Formula  Symmetry  Case  Method  Remark  Result  measured
monoclinic C₃H₉Br₂IO  No. 15  -  BEEF-vdW  doubtful  harmonic average of the effective mass of holes over crystal directions 2.335 m_e  -
hexagonal B1 Sn3 Ta5  No. 193  -  SevenNet-0 (machine-learned potential)  -  volume 17.9 Å3/atom  -
orthorhombic Hg1 Se3 Te1 Zn3  No. 44  -  PBEsol  -  volume 25.3 Å3/atom  -
triclinic C₁₀H₁₄O₄Pt  No. 2  -  DD-RSH-CAM  -  theoretical lowest direct band-gap energy E_dir 5.715 eV  -
monoclinic Li2 O3 Ta1  No. 12  C2/m ordered phase  r2SCAN  -  volume 9.5 Å3/atom  -
monoclinic Hf1 S3  No. 11  +3% uniaxial deformation along [100]  SCAN0  -  theoretical lowest direct band-gap energy E_dir 2.857 eV  Hf1 S3 (monoclinic ZrSe3-type, P21/m): smallest direct gap 2.3 eV (nanostructure, UV-vis-NIR absorption)
monoclinic C₁₄H₂₄Si₂  No. 12  pressurized to 1.5 GPa  r2SCAN+D3(BJ)  doubtful  harmonic average of the effective mass of holes over crystal directions 2.253 m_e  -
monoclinic Ca2 Pt1 Rh1 Si2  No. 11  +1.5% biaxial strain parallel to (001)  r2SCAN  -  cell parameter a 7.359 Å; b 4.108 Å; lattice constant c 8.023 Å; density 5.947 g/cm3; average nearest-neighbor distance ⟨d_NN⟩ 2.630 Å; shortest Pt–X distance (X in the first shell) 2.459 Å  -
tetragonal Co8 Mn1 W3  No. 115  cell parameters taken from NbW₃Co₈  PBEsol  -  electronic DOS in a window of about ±0.4 eV centered on the Fermi energy 1.483 states/eV per atom; near-E_F spin polarization -22.15 %; maximum local spin moment 2.981 μ_B  -
KLi3H4Se4  P2  -  PBEsol  -  lowest optical phonon frequency at Γ (imaginary shown as negative) 13.85 cm⁻¹; mean high-frequency relative permittivity 3.537; long-wavelength refractive index n_∞ averaged over polarisation directions 1.881  -
orthorhombic Cu1 O2 Sr1  No. 65  -  PBEsol  -  density 5.827 g/cm3; average nearest-neighbor distance ⟨d_NN⟩ 2.092 Å; cell parameter a 5.482 Å; b 11.25 Å; lattice constant c 3.386 Å; ⟨d_NN⟩ (Sr site, 8-fold coordination) 2.602 Å  Cu1 O2 Sr1 (Cmcm): density 5.32 g/cm³ (single crystal, X-ray density)
tetragonal Hf4 Ru5 Zn1  No. 123  -  HSE06  -  theoretical band gap 0.00 eV  -
hexagonal B2 Cu3 Y1  No. 191  -  RPA@r2SCAN  -  formation energy 0.05 eV per atom  -
thortveitite-type In₂Si₂O₇  -  -  HSE06  -  theoretical band gap 4.74 eV  -
trigonal Bi1 Co2 Cu2 In1  No. 156  -  PBEsol+DMFT  -  largest screened d-shell local moment in the paramagnetic phase 0.597 μ_B; largest equal-time local magnetic moment of any d shell 1.454 μ_B; effective mass enhancement 1.727  -
triclinic C₁₈H₁₀Cl₂O₂S₂  No. 2  pressurized to 2 GPa  vdW-DF-cx  doubtful  effective mass of electrons 4.98 m_e  -
trigonal Cd3 S1 Se5 Zn3  No. 156  -  r2SCAN  -  harmonic average of the effective mass of holes over crystal directions 0.381 m_e  -
cubic Ag1 F6 In1 V1  No. 216  -  LDA  -  formation energy -2.27 eV per atom  -
cubic Fe1 Li1 Nb1 Sn1  No. 216  +1% biaxial strain parallel to (001)  PET-OMat-S (machine-learned potential)  -  volume 14.8 Å3/atom  -
monoclinic Mn1 O3 Sc1  No. 14  -  PBEsol  not the ground state  maximum local spin moment 3.628 μ_B  Mn1 O3 Sc1 (hexagonal, P63cm): ordered moment 4 μB (for Mn, 4.2 K, approximate)
Pb2HgS2Te  Cm  -  TASK  -  harmonic average of the effective mass of holes over crystal directions 0.392 m_e  -
RaAs2O6  P-31m  +2.4% uniaxial strain along [1-100], other dimensions held  PBEsol  -  theoretical lowest direct band-gap energy E_dir 3.245 eV  -
trigonal Cd1 S1  No. 156  -  SG4  doubtful: it includes the strain energy of another functional's geometry  formation energy -0.56 eV per atom  Cd1 S1 (α (hexagonal), P63mc): formation enthalpy -162 kJ/mol (298 K)
tetragonal Mn4 Pt5  No. 139  -  SOGGA11  -  electronic DOS in a window of about ±0.2 eV centered on the Fermi energy 0.906 states/eV per atom; near-E_F spin polarization 20.17 %; maximum local spin moment 3.510 μ_B  -